GGA-PBEsol predicts that LiH (space group Fm-3m) (remark: without LO-TO splitting) has a top optical phonon of 629 cm-1. In the lab, it shows a highest zone-centre phonon of 592 cm⁻¹ (zone-centre TO phonon). MACE-MPA-0 (machine-learned potential) predicts that BaCd3S4 (space group Pm-3m) has an energy of formation of -0.73 eV/atom. MACE-MPA-0 (machine-learned potential) predicts that Sn2Ge3Si3 (space group P3m1) has a shear modulus (Hill average) of 28.92 GPa, a Young's modulus (Hill average) of 75.40 GPa, an elastic constant C11 of 103.9 GPa, an elastic constant C12 of 46.91 GPa, an elastic constant C13 of 39.62 GPa and an elastic constant C33 of 115.8 GPa. DFT-LDA gives Sc6TiTe2 (space group P-62m) an energy of formation of -0.61 eV/atom. r2SCAN meta-GGA predicts that NbW2Ge3Si3 (space group I4mm) (+2% biaxial strain in the (100) plane) has a density of states within about 0.2 eV of the Fermi level of 0.229 states/eV per atom and a mean in-plane stress, positive in tension of 6.930 GPa. GGA-PBEsol predicts that MnPtTe2 (space group Imm2) (+3.6% equibiaxial strain in (001)) has a net moment of 0.91 μB/atom. DFT-LDA predicts that AlB2P3 (space group Cmcm) (remark: doubtful: it includes the strain energy of another functional's geometry) has an energy of formation of 0.14 eV/atom. GGA-PBE gives tetragonal barium titanium oxide (space group P4mm) an energy relative to the R3m structure of 2.91 meV/atom. r2SCAN+rVV10 gives Hf2SSe2Te (space group P3m1) (under 2 GPa) a density of states within about 0.2 eV of the Fermi level of 0.177 states/eV per atom. GGA-PBE predicts that ScVGe4 (space group F222) (-0.5% equibiaxial strain in (010)) has a calculated band gap of 0.00 eV. GGA-PBE gives PtRuGeSi (space group P2_1) (constrained to the PtNiGeSi lattice) a mean distance to the nearest neighbour of 2.410 Å and a mean distance from the Ru site to its 12 nearest neighbours of 2.748 Å. SevenNet-0 (machine-learned potential) predicts that InAlSb2 (space group P3m1) (+2.4% biaxial strain in the (0001) plane, other dimensions held) (remark: without LO-TO splitting) has a top optical phonon of 253 cm-1. GGA-PBEsol predicts that Zn8S5Se3 (space group P3m1) has a hole mass (harmonic mean over directions) of 0.386 m_e, a shear modulus (Hill average) of 32.07 GPa, a Young's modulus (Hill average) of 83.92 GPa, an elastic constant C11 of 118.5 GPa and an elastic constant C12 of 55.45 GPa. GGA-PBEsol gives ilmenite-type magnesium metastannate (under 3 GPa) a volume of 11.1 Å³/atom. PET-OMat-S (machine-learned potential) predicts that vacancy-ordered double perovskite cesium titanium(IV) chloride has a volume of 32.9 Å³/atom. As measured, it has a volume of 29.64 Å³/atom (diffraction). GGA-PBE predicts that GeSi5C6 (space group P3m1) has a volume of 10.8 Å³/atom.